Simulation summary

formula, symmetry, system, experimental value, functional, remark, result
2H-silicon carbide(10-10) surface, "P6_3mc, no. 186", "d_slab = 13.4 Å, hydrogen termination", -, HSE06@PBE, -, ionization potential 5.5 eV
RuNiSi2(010) surface, "Pmn2_1, no. 31", 16.4 Å thick, -, DFT (LDA), -, calculated band gap 0.0 eV
S-phase MgCuAl2(001) surface, -, 7.0 Å thick, -, DFT-PBEsol, -, surface energy 1.6 J/m²
SrCaZrTiO6, I-4, -, -, DFT-PBE, -, formation energy -3.3 eV per atom
orthorhombic ruthenium diboride(100) surface, -, 8.5 Å thick, -, DFT-PBEsol, -, work function 5.1 eV
ordered Hf0.5Ti0.5Si2, "P2_1/m, no. 11", -, -, DFT (LDA), doubtful: it includes the strain energy of another functional's geometry, formation energy -0.7 eV per atom
Pt3Se4Te2, "P3m1, no. 156", "2D sheet, number of layers: 1", -, DFT (LDA), -, density of states within about 0.2 eV of the Fermi level 0.278 states/eV per atom
CaMgSi (calcium magnesium silicide), -, "slab cut parallel to the (010) plane, thickness: approx. 9 Å", -, DFT-HSE06, -, electron affinity 2.8 eV
defect chalcopyrite HgIn2Te4, -, "neutral interstitial H atom (H_i), 35-atom simulation cell, with respect to the elemental phases", -, DFT (LDA), doubtful: it includes the strain energy of another functional's geometry, formation energy 1.1 eV
ordered AlP0.5As0.5, "R3m, no. 160", "Sn incorporated on the As sublattice (Sn_As), +1.2% (0001) biaxial strain ({111} of the parent cubic lattice), 1 out of 7 replaced", -, DFT-PBEsol, -, lattice constant a 3.989 Å; lattice constant c 19.51 Å; mean distance from the doped site to its 4 nearest neighbours 2.601 Å; change in volume per atom 1.549 %
Ti8C5, "R-3m, no. 166", "neutral vacant Ti site (Va_Ti) (3-fold site), 26-atom simulation cell", -, DFT-PBEsol, -, density of states within about 0.4 eV of the Fermi level 0.614 states/eV per atom
calcite calcium carbonate, -, -, -, PBE+D3(BJ), -, calculated band gap 5.1 eV
brucite MgH2O2, -, "2D sheet, 2-layer", -, PBE+D3, -, cleavage energy 0.9 J/m²
HfZrTi2O8, "P2, no. 3", "neutral Zr-on-Ti antisite defect (Zr_Ti) (site 2 of 2), 24-atom simulation cell", -, DFT-r2SCAN, -, mean outward shift of the defect site's first shell of neighbours 0.094 Å; largest shift of a host atom 0.152 Å
fluorite-type lutetium dihydride, -, -, volume 10.62 Å³/atom (diffraction), DFT-PBE, -, volume 10 Å³ per atom
ordered Cd0.5Mg0.5Te(11-20) surface, "P3m1, no. 156", 4.6 Å thick, -, DFT-PBEsol, -, ionization potential 5.8 eV
NiSi2 (nickel disilicide), "R-3m, no. 166", "Sb incorporated on the Si sublattice (Sb_Si), biaxial ε∥ = -2% on (111), 25% Sb", -, DFT-r2SCAN, -, density of states within about 0.4 eV of the Fermi level 0.353 states/eV per atom
ordered AlP0.8As0.2(11-20) surface, "R3m, no. 160", 5.9 Å thick, -, DFT (LDA), -, electron affinity 5.3 eV
MgPd5P, "P4/mmm, no. 123", "Cd incorporated on the Mg sublattice (Cd_Mg), on 1 of 4 sublattice sites", -, DFT (LDA), -, density of states within about 0.4 eV of the Fermi level 0.334 states/eV per atom
BiSb3Se2Te4, "Cm, no. 8", -, -, DFT-PBEsol, -, lowest optical phonon at the zone centre (negative if imaginary) 37.16 cm⁻¹
rock-salt YBi, Fm-3m, -, "band gap 0 eV (metallic, no gap)", AM05, -, calculated band gap 0.0 eV
HAlSe2, "Pnma, no. 62", -, -, DFT-PBEsol, -, lattice constant a 14.07 Å; lattice constant b 3.627 Å; lattice constant c 5.968 Å
Al2SiO5(001) surface, "Cmcm, no. 63", 4.5 Å thick, -, DFT-PBE, -, ionization potential 5.2 eV
Nb2W3, "C2/m, no. 12", -, -, DFT-PBEsol, -, calculated band gap 0.0 eV